{"formula": "Ga3ScO6", "sg": "No. 146", "xc": "r2SCAN meta-GGA", "remark": "without LO-TO splitting", "top zone-centre optical mode [cm⁻¹]": 683}
{"formula": "InS", "sg": "No. 194", "xc": "PET-OMAD-S+D3(BJ) (machine-learned potential)", "remark": "without LO-TO splitting", "top zone-centre optical mode [cm⁻¹]": 300, "experimental value": "InS (Pnnm): highest zone-centre phonon 317.6 cm⁻¹ (single crystal, 300 K, Raman scattering)"}